Calculated properties

Compound, Symmetry, Case, Functional, Remark, Result, experimental value
(010)-oriented sodium nickelate surface, P21/c, 6.0 Å thick, r2SCAN+rVV10, -, largest spin moment on one atom 1.502 μB, -
Ge2TaTiZr, Cmmm, -, PET-OMat-S (machine-learned potential), -, bulk modulus 145 GPa, -
AsOYZn, R-3m, "V_{As} (q = 0) center, 32-atom simulation cell, with respect to the elemental phases", HSE06, doubtful: it includes the strain energy of another functional's geometry, defect formation energy 2.66 eV, -
AlGaMgS2Se2, C2, -, PBEsol, -, bulk modulus 39 GPa, -
Sc3Mo4, I4/mmm, "(100) surface, 4.8 Å film", r²SCAN, -, density of states within about 0.2 eV of the Fermi level 1.421 states/eV per atom, -
Bi9La2Sr, P4/mmm, -, vdW-DF2, -, density of states within about 0.4 eV of the Fermi level 0.574 states/eV per atom, -
AsIn4NP2, Pm, "V_{In} (q = 0) center (site 1 of 4), 32-atom simulation cell, with respect to the elemental phases", r²SCAN, -, defect formation energy 3.39 eV, -
(110)-oriented Ru3Ta5 surface, P4/mmm, 11.2 Å thick, r2SCAN+SOC, doubtful: it includes the strain energy of another functional's geometry, surface energy 2.51 J/m², -
Sc5ZrN6, C2/m, "(010) surface, 9.5 Å film", HSE06, doubtful: it includes the strain energy of another functional's geometry, surface energy 2.91 J/m², -
MoSi2, Pnma, "Al substituting for Si (10-fold site), 1 in 16", PBEsol, -, substitution energy 0.62 eV, -
Al2PtTi, P4/mmm, -, MACE-MPA-0 (machine-learned potential), -, volume 15.3 Å³ per atom, -
Nb3Pt2Ta3, R32, -, OFR2, -, density of states within about 0.4 eV of the Fermi level 1.019 states/eV per atom, -
AsGa4InP4, R3m, -, HSE06, -, calculated widest gap near the Fermi level 1.772 eV; calculated gap between filled and empty levels 1.772 eV, -
Nb2Te, P4/nmm, "sheet, 2 layers", r2SCAN+D3(BJ), -, density of states within about 0.2 eV of the Fermi level 0.662 states/eV per atom, -
Cs2MnBr6, -, "(111) film, about 12 Å thick (on the ordered crystal's own axes), with K for the outermost Cs", LDA, -, largest spin moment on one atom 2.853 μB, -
Cd2EuSb2, P-3m1, -, PBEsol, -, net moment 1.40 μB per atom, "saturation moment per atom = 1.39 μB (trigonal layered, CaAl2Si2 type, single crystal, 1.8 K, SQUID magnetization)"